IrNi3GeSi3 [Pm], +0.75% biaxial strain in the (001) plane; PET-MAD-S 1.6 (machine-learned potential); E(ε) − E(0): 1.160 meV per atom; average of the two in-plane principal stresses (tension taken as positive): 1.884 GPa
cubic sodium thioantimonate, +4.5% [001]/[110] shear strain; DFT-PBEsol; frequency of the lowest Γ-point optical mode (negative values denote imaginary frequencies): 57.57 cm⁻¹; ε$_∞$ (isotropic average): 5.082; long-wavelength refractive index n$_∞$ averaged over polarisation directions: 2.254
tin disulfide, sheet, in-plane ε$_{xx}$ = ε$_{yy}$ = +3%; DFT (LDA); E(ε) − E(0): 17.94 meV per atom; mean in-plane 2D stress (positive = tensile): 2.519 N/m
ScGa3O6 [Cm], +1% biaxial strain in the (001) plane; DFT-PBEsol; V/N: 11 Å3/atom
Au$_2$MnBa [P4/mmm]; SevenNet-l3i5 (machine-learned potential); V/N: 24 Å3/atom
CaSnO3 [R-3], at 6 GPa; DFT-PBEsol; V/N: 13 Å3/atom [lab value: CaSnO3 (R-3) at ambient pressure: volume 13.29 Å³/atom (diffraction)]
cubic double perovskite GaSr$_2$SbO$_6$; DFT-PBEsol; crystallographic density D$_x$: 6.273 g cm⁻³; avg. NN distance r$_{NN}$: 2.131 Å; a-axis length: 7.883 Å; closest interatomic contact involving gallium: 1.966 Å [lab value: a = 7.892 Å (cubic); GaSr2SbO6 (tetragonal, I4/m): density 6.22 g/cm³]
AlB4N3As2 [Cm]; rev-vdW-DF2 (remark: doubtful); electron band mass: 0.60 m0